DFT results

We ran DFT (PBEsol) on VMn₂Zn (P4/mmm, #123) (remark: doubtful) and found that its lowest zone-center optical phonon frequency (negative if imaginary) is 192.4 cm^-1.
We ran r2SCAN meta-GGA on the (101̄0) surface plane of La₂Pd₆Zn (P3̄m1, #164) (9.9 Å thick layer) and found that its average nearest-neighbor distance is 2.591 Å, its film thickness measured between the outermost atomic centers is 8.132 Å and its minimum nearest-neighbour distance is 2.477 Å.
When the (010) surface plane of Ni₂VP₃ (Pmc2₁, #26) (8.6 Å thick layer) is calculated with DFT (PBEsol), the total magnetic moment per atom is 0.17 μB/atom.
We ran HSE06+D3(BJ) on a free-standing 2D crystal of Sn₃TeSe₈ (R3̄m, #166) (N = 2 layers) (remark: doubtful: this k-mesh is coarse for a metal) and found that its valence band maximum below the vacuum level is 5.93 eV.
When a neutral germanium-site vacancy (site 1 of 3) in SnGe₃C₂ (P3m1, #156) (24-atom simulation cell, with respect to the elemental phases) is calculated with PET-OMAD-S (machine-learned potential), the defect formation enthalpy ΔHf is 0.71 eV.
We ran r2SCAN meta-GGA on an antimony-on-ruthenium substitution in B2 RuAl (Pm3̄m, #221) (1 out of 16) and found that its unit cell dimension a is 3.003 Å, its ⟨d⟩ from the doped site to its 8 NNs is 2.784 Å and its relative change in mean atomic volume is 2.131 %.
When the (112̄0) surface plane of ScTiSnN (P6₃mc, #186) (7.9 Å thick layer) is calculated with HSEsol (remark: doubtful: it includes the strain energy of another functional's geometry), the E_surf is 1.64 J/m².
When a neutral palladium-site vacancy (site 2 of 4) in Pd₇In₃ (C2/m, #12) (calculated in a cell of 30 atoms) is calculated with r2SCAN meta-GGA, the N(E) within ~0.4 eV of EF is 0.320 states/eV per atom.
When La6GeTe5 (C2/m) is calculated with HSE06 hybrid DFT, the N(E) within ~0.4 eV of EF is 0.436 states/eV per atom.
When the (11-20) surface of Sr2IrZn (R3m) (15.1 Å film) is calculated with MACE-MPA-0 (machine-learned potential), the E_surf is 0.61 J/m².
When the (010) surface plane of Al₂AsSb (Pmc2₁, #26) (7.2 Å thick layer) is calculated with HISS, the electron affinity is 3.84 eV.
When 4H-SiC is calculated with DFT (PBEsol), the calculated largest gap near EF is 2.109 eV and the calculated E_LUMO − E_HOMO is 2.109 eV. Measurements on SiC (P63mc) find a band gap of 3.26 eV (4H polytype).
We ran N12 on a (100)-oriented film of MgRuGa (~10 Å thick, indexed on the ordered crystal's axes, outermost Ga replaced by Zn) and found that its work function Φ is 3.95 eV.
When KNaSr₂Br₆ (R3, #146) is calculated with mTASK, the conduction-band effective mass is 1.62 m_e.
We ran PET-OMat-S (machine-learned potential) on LiFeCl4 (I-4) (remark: doubtful: it relaxed to a cell whose proportions differ from the given one's by over 8%) and found that its second-order elastic constant C44 is 4.45 GPa, its νH is 0.174, its aggregate compressional wave velocity VP is 2.061 km s⁻¹, its polycrystalline transverse sound velocity is 1.295 km s⁻¹ and its Debye temperature from elastic constants is 136.1 K.
We ran r²SCAN+D3(BJ) on Al₂Se₅ (C2/m, #12) and found that its conduction-band effective mass is 0.29 m_e.